DFT results

GaInAsSb in #156, -0.75% biaxial strain in the (11-20) plane
functional: DFT-LDA
volume: 27.5 Å³ per atom

AgCa₂GaSe₄ in #121
functional: r2SCAN meta-GGA
volume: 30.0 Å³ per atom

alpha-cristobalite SiO2 in P41212, +3% uniaxial strain along [001]
functional: BKS (force field)
volume: 13.6 Å³ per atom
experimental value: unstrained SiO2 (P41212): volume = 14.27 Å³/atom (diffraction)

CaAgAsO4 in Cmcm
functional: GGA-PBEsol
volume: 13.7 Å³ per atom

MgCoGe in #129, +1.5% biaxial strain in the (001) plane
functional: DFT-LDA
volume: 15.0 Å³ per atom

Ti2Nb3N5 in P-6m2
functional: r2SCAN meta-GGA
remark: doubtful
volume: 10.5 Å³ per atom

HfPtS2Se2 in C2/m
functional: r2SCAN+rVV10
volume: 22.8 Å³ per atom

HfAu₄Zn in #65
functional: HSE06 hybrid DFT
volume: 17.5 Å³ per atom

Ga2Al2N3P in P3m1, -0.8% biaxial strain in the (0001) plane
functional: rev-vdW-DF2
volume: 12.8 Å³ per atom

TlAlPAs in #160
functional: r2SCAN meta-GGA
volume: 25.1 Å³ per atom

YRuCu in #74
functional: GGA-PBEsol
volume: 16.5 Å³ per atom

BaCaMo₂N₂ in #115
functional: r2SCAN meta-GGA
volume: 19.1 Å³ per atom

TiP-type ZrAs in #194
functional: SCAN+rVV10
volume: 20.2 Å³ per atom
experimental value: volume = 20.16 Å³/atom (diffraction)

GeGa₂Te₄ in #166
functional: r2SCAN+rVV10
volume: 27.0 Å³ per atom

CsGeSbI₆ in #149, at 1 GPa
functional: DFT-LDA
volume: 41.7 Å³ per atom

Pt₅Au in #123, at 15 GPa
functional: r2SCAN meta-GGA
volume: 14.8 Å³ per atom

Ti₄Ru in #166
functional: HSE06 hybrid DFT
volume: 15.9 Å³ per atom

Ga₂Al₄N₅P in #156, +1.5% biaxial strain in the (11-20) plane
functional: r2SCAN meta-GGA
volume: 12.3 Å³ per atom

HfZrTi₈Mn₂ in #2
functional: HSE06 hybrid DFT
volume: 16.7 Å³ per atom

ZrHf₂SSe₅ in #156
functional: rVV10
volume: 25.4 Å³ per atom

NbIr₃ in #221, +3% uniaxial strain along [110]
functional: OFR2
volume: 14.9 Å³ per atom
experimental value: unstrained NbIr3 (Pm-3m): volume = 14.75 Å³/atom (diffraction)

Pb2CdSnS4 in R-3m
functional: PET-OMat-S (machine-learned potential)
volume: 24.9 Å³ per atom

Ti₂MoRuN₂ in #44
functional: HSE06 hybrid DFT
volume: 11.6 Å³ per atom

Tl₂SBr₆ in #225
functional: GGA-PBEsol
volume: 28.4 Å³ per atom